Within PET-MAD-S 1.6+D3(BJ) (machine-learned potential), LaBaBS4 (C2/m) is found to have a volume of 24.1 Å³ per atom.
Within vdW-DF-cx, OsCdBr6 (R-3) is found to have a volume of 26.0 Å³ per atom.
Within GGA-PBEsol, Ga2Pt5Sc (I4/mmm) is found to have a volume of 15.0 Å³ per atom.
As measured, C7H8N2O2 (Cc) has a volume of 9.56 Å³/atom (150 K, diffraction). Within HSE06+D3, C7H8N2O2 (Cc) is found to have a volume of 9.1 Å³ per atom.